Calculated properties

r²SCAN+rVV10 gives Pd2Ta5Mo2N6 [P63/mmc] a net moment of 0.00 μB per atom.

r2SCAN meta-GGA gives MnNi3Pt4 [I4/mmm] a net moment of 1.00 μB per atom.

r²SCAN+rVV10 predicts that Sr2HgTe2 [P4/nmm] has a volume of 34.9 Å³ per atom.

r²SCAN, quasi-harmonic to first order predicts that lithium gallate [I-42d] has a mean linear thermal expansion at 300 K by r2SCAN of 9.0 10⁻⁶/K, a mean linear thermal expansion from 300 to 1000 K by r2SCAN of 11.9 10⁻⁶/K, a mean Grüneisen parameter at 300 K by r2SCAN of 0.90 and a thermal pressure coefficient at 300 K by r2SCAN of 2.48 MPa/K. In the lab, LiGaO2 (Pna21) shows a linear thermal expansion coefficient of 13.6 10⁻⁶/K (along c, 293 to 1423 K, high-temperature X-ray powder diffraction).

r2SCAN meta-GGA gives orthorhombic zirconium(IV) nitride a calculated least direct gap of 0.20 eV. In experiments on Zr3N4 (cubic (c-Zr3N4), I-43d), the band gap is 1.6 eV.

r²SCAN+rVV10 predicts that Sr3As8Te3 [P21/m] has an energy of formation of -0.84 eV per atom.

r2SCAN meta-GGA gives Pd2IrTe3 [Pnma] a shear modulus of 22 GPa and a Young's modulus of 61 GPa.

r²SCAN+rVV10 gives Ba4AgI3 [P2/c] a net moment of 0.00 μB per atom.

DFT (PBEsol) predicts that Ti2Te3 [Cm] (remark: the magnetic order is undecided) has a net moment of 0.03 μB per atom.

r²SCAN+rVV10 predicts that a neutral sulfur vacancy in Ca7Ge2S6 [R-3m] (S-rich) has a defect formation energy of 5.39 eV.

r²SCAN+rVV10 predicts that a (112) slab of LiBiMgO4 [P4122] has a surface energy of 1.20 J/m².

r2SCAN meta-GGA gives Ho5Tm3Ir2In2 [F-43m] a volume of 25.6 Å³ per atom.

HSEsol predicts that SrCu16Be7Si8Te32 [P-42m] has a calculated band gap of 0.93 eV.

r2SCAN meta-GGA predicts that a (131) slab of Ti5TaC6 [C2/m] has a surface energy of 1.71 J/m².

r2SCAN meta-GGA predicts that tetragonal silver(I,III) oxide has an energy of formation of -0.16 eV per atom. Experiment gives Ag2O2 (P21/c) a formation enthalpy of -5.8 kcal/mol (298 K).

r2SCAN meta-GGA gives a (130) slab of ordered Na0.5Li0.5Hg0.5Zn0.5GaS3 [C2] a surface energy of 0.38 J/m².

r2SCAN meta-GGA gives a (201) slab of Mg6Pd5HfBr36 [C2] (remark: may be polar) a surface energy of 0.20 J/m².

r2SCAN meta-GGA predicts that La2Pd3Ga7 [P-6m2] has an energy of formation of -0.70 eV per atom.

r2SCAN meta-GGA predicts that HfTiRu2 [P4/mmm] has an energy of formation of -0.81 eV per atom.

r2SCAN meta-GGA gives ordered Zn2Ga0.5Al0.5AsSe2 [C2] a binding energy of a hydrogen-like donor of 15.2 meV, an orbital radius of a hydrogen-like donor of 45.3 Å and a static permittivity that screens a point charge of 10.5.

r2SCAN meta-GGA gives La3NdNi4 [P3m1] a density of 6.42 g/cm³, an energy above competing phases of 26 meV/atom and a states at Fermi level of 1.09 per eV per atom.

r2SCAN meta-GGA predicts that Y3Cu3Sb4 [I-43d] has an energy of formation of -0.83 eV per atom.

r²SCAN+rVV10 predicts that Sc3AlO6 [R-3] has a shear modulus of 95 GPa and a Young's modulus of 247 GPa.

r²SCAN+rVV10 gives a neutral bismuth vacancy in sodium bismuth sulfide [C2/c] (Bi-rich) a defect formation energy of 3.45 eV.